Calculated properties

PET-OMat-S (machine-learned potential) predicts that ScTaGe₄ (F222, No. 22) (uniaxial strain ε = +1.6% along [100]) has a cell volume per atom of 17.5 Å3/atom. PET-MAD-S 1.6 (machine-learned potential) predicts that CdHgS2 (P3m1) (+0.8% biaxial strain in the (10-10) plane) has a cell volume per atom of 25.9 Å3/atom. PBE predicts that CuAu-I AlGaAs₂ (+3% (110) biaxial strain) has a cell volume per atom of 24.4 Å3/atom. Stillinger-Weber (force field) gives Cd₃HgSe₄ (P4̄3m, No. 215) a cell volume per atom of 27.8 Å3/atom. PBEsol predicts that Mo₂As₂O (R3̄m, No. 166) (uniaxial strain ε = +1.5% along [0001]) has a cell volume per atom of 19.8 Å3/atom. PBE gives GaIn₃N₄ (Pm, No. 6) (-1% (001) biaxial strain) a cell volume per atom of 14.8 Å3/atom. SevenNet-l3i5+D3(BJ) (machine-learned potential) gives InAlPSb (Pmm2, No. 25) (+1.5% (010) biaxial strain) a cell volume per atom of 27.6 Å3/atom. PBEsol predicts that YGaAl₂N₄ (C2/m, No. 12) has a cell volume per atom of 10.2 Å3/atom. LDA predicts that In₅BN₆ (P31m, No. 157) has a cell volume per atom of 12.9 Å3/atom. PET-MAD-S 1.6 (machine-learned potential) predicts that B₅P₄Sb (Imm2, No. 44) has a cell volume per atom of 12.8 Å3/atom. LDA predicts that Mn₂CO (R3̄m, No. 166) has a cell volume per atom of 8.4 Å3/atom. LDA gives MgZnTe₂ (P4̄m2, No. 115) a cell volume per atom of 30.4 Å3/atom. LDA gives IrNi₃Si₄ (Pm, No. 6) a cell volume per atom of 12.2 Å3/atom. RPBE+D3+SOC predicts that Cd₂SeTe (P4̄m2, No. 115) has a cell volume per atom of 32.5 Å3/atom. SCAN predicts that fcc ruthenium has a cell volume per atom of 13.4 Å3/atom. Measurements on Ru (P63/mmc) find a volume of 13.55 Å³/atom (diffraction). LDA predicts that MnFe3 (C2/m) (-0.75% uniaxial strain along [100]) has a cell volume per atom of 9.7 Å3/atom. PBEsol gives MnSnTa₂O₈ (C2/m, No. 12) (+2.4% (100) biaxial strain) a cell volume per atom of 14.7 Å3/atom. BLYP gives ZrTiCo2Sb2 (P-4m2) a cell volume per atom of 18.9 Å3/atom. PBEsol gives Li₂H₆SeSO₁₀ (P1, No. 1) (+0.8% (010) biaxial strain) a cell volume per atom of 10.0 Å3/atom. PET-OMat-S (machine-learned potential) predicts that TiMo₂CrB₄ (Amm2, No. 38) (+1% (100) biaxial strain) has a cell volume per atom of 10.0 Å3/atom. PBEsol gives In₂AlBi₃ (P3m1, No. 156) a cell volume per atom of 35.9 Å3/atom. r²SCAN gives Ru₅Co (P3̄m1, No. 164) (remark: doubtful) a cell volume per atom of 13.1 Å3/atom. GFN1-xTB (tight binding) gives CuPt-ordered Ga₂PAs a cell volume per atom of 23.2 Å3/atom. GFN1-xTB (tight binding) predicts that B₆N₅Sb (Cm, No. 8) has a cell volume per atom of 11.5 Å3/atom. LDA predicts that PbMoO3 (Pm-3m) (at 20 GPa) has a cell volume per atom of 11.3 Å3/atom. r²SCAN predicts that 6H-SiC (P63mc) (started as P63mc (form 1)) has a cell volume per atom of 10.3 Å3/atom. In experiments on it, the volume is 10.36 Å³/atom (6-layer polytype, diffraction). PW91 gives Mo3Ni (Pm-3m) a cell volume per atom of 14.5 Å3/atom. PBE predicts that Fe₃Ni₅Zn₂ (P4/mmm, No. 123) (-0.75% (001) biaxial strain) has a cell volume per atom of 11.6 Å3/atom. LDA gives ZrTaSiN (R3m, No. 160) a cell volume per atom of 14.1 Å3/atom. PET-OMat-S (machine-learned potential) gives orthorhombic barium chloride a cell volume per atom of 30.8 Å3/atom. Experiment gives BaCl2 (Pnma) a volume of 29.24 Å³/atom (diffraction). PBEsol predicts that ZrNb₃Si₂Ge₂ (Pmm2, No. 25) has a cell volume per atom of 16.5 Å3/atom. revPBE gives BaIn₄Si₃ (P4/mmm, No. 123) (uniaxial strain ε = +0.8% along [100]) a cell volume per atom of 27.2 Å3/atom.